Computed values

Ba on K's site in K2BeTiO4 (Pca21) was studied in the study of a defect in HSE06 (with r2SCAN+rVV10's lattice and size correction), where its HSE06 dopant donor ionization energy EC − ED equals 1.11 eV and its ionisation energy of the defect's deepest level with respect to the nearer band edge (HSE06) equals 1.11 eV. Al2CuPN4 (I-42m) was studied in r²SCAN, where its cell volume per atom equals 9.9 Å3/atom. Sr2Si5N8 (Pnma) was studied in an estimate of Ce³⁺'s light (PBEsol ΔSCF and a learned potential's force constants, scaled to measurement), where its estimated Eem (Ce³⁺, 5d→4f) equals 2.61 eV. CuLiKPO4 (C2) was studied in HSE06, where its calculated minimum direct band gap equals 4.00 eV, its D_calc equals 3.52 g/cm3 and its E_compound − E_competing phases equals 87 meV atom⁻¹. Within PET-MAD, on structures that it relaxed and DFT didn't, the (0001) surface of Rh2Ir2Cu (P-3m1) (remark: on the Ir side of (0001), next to Ir) is found to have a MLIP activation barrier Ea for H2O dissociation from the gas phase at MLIP-optimized geometries of 0.33 eV, a MLIP activation barrier Ea for dissociation of adsorbed H2O at MLIP-optimized geometries of 0.76 eV, a H2O dissociation TS energy from a machine-learning potential on structures it optimized of 0.33 eV and a H2O dissociation final-state energy EFS (adjacent fragments, ML potential energies and geometries) of -0.12 eV. The (111) surface of LiMgMnIn14As16 (Fmm2) was studied in r²SCAN (remark: on the MgIn3As4 side of (111), with the saddle 0.14 eV below the gas), where its energy barrier for dissociating gaseous H2O on the surface (r²SCAN) equals 0.00 eV. Ga2CdGeAs4 (I-42m) was studied in r2SCAN, with faces that a learned potential relaxed and DFT didn't, where its E_f (5 nm NP, from slabs relaxed by MLIP, not DFT) equals -0.135 eV atom⁻¹. Ta2Hg2O7 (Fd-3m) was studied in HSE06, where its calculated band gap Eg equals 2.12 eV. In experiments on it, the band gap is 1.8 eV. AcBO3 (Pnma) was studied in r²SCAN, where its formation energy per atom equals -3.37 eV atom⁻¹. Within r²SCAN, Sn3TlHf35GeC28Sb10 (R3) is found to have a D_calc of 10.05 g/cm3, an E_compound − E_competing phases of 24 meV atom⁻¹, an atomisation energy per atom of 7.00 eV atom⁻¹ and a D(EF) of 0.17 per eV per atom. Within HSE06+D3, N2H8W3S13 (P31m) is found to have a net spin moment of 0.00 μB/atom. YCaLi3SiN4 (C2/m) was studied in r²SCAN, where its bulk modulus B0 equals 109 GPa. HfAl2O5 (Pbam) was studied in r²SCAN, where its bulk modulus B0 equals 214 GPa. Within r²SCAN, Ga9Ag2Ca3 (Immm) is found to have a bulk modulus B0 of 66 GPa. Within r²SCAN, InAgSe2 (R-3m) is found to have a cell volume per atom of 22.6 Å3/atom. Experimentally, InAgSe2 (I-42d) has a volume of 27.27 Å³/atom (diffraction). Within r²SCAN, PbInHf12Ge4C6 (P-6) is found to have a D_calc of 11.87 g/cm3, an E_compound − E_competing phases of 52 meV atom⁻¹, an atomisation energy per atom of 6.79 eV atom⁻¹ and a D(EF) of 0.29 per eV per atom. Al24SnGe4TcO48 (C2/m) was studied in r²SCAN, where its calculated band gap Eg equals 1.59 eV. Pd3B(100) surface (P2_1/c) was studied in r²SCAN, where its surface formation energy equals 1.45 J/m^2. ZnRh3Fe2 (P-3m1) was studied in r²SCAN, where its D_calc equals 10.08 g/cm3, its E_compound − E_competing phases equals -6 meV atom⁻¹, its atomisation energy per atom equals 4.89 eV atom⁻¹ and its D(EF) equals 0.12 per eV per atom. Within r²SCAN, PtAg6F12 (R-3) is found to have a net spin moment of 0.11 μB/atom. SnGaF7 (P2_1) was studied in HSE06, where its calculated band gap Eg equals 5.53 eV. FeCo2B3 (Pnma) was studied in r²SCAN, where its cell volume per atom equals 7.7 Å3/atom. Within r²SCAN, Au8PdRh6Ru9 (P-62m) is found to have a bulk modulus B0 of 225 GPa. V2TiC (Cmcm) was studied in r²SCAN, where its modulus of rigidity equals 123 GPa and its Young's modulus of elasticity equals 313 GPa.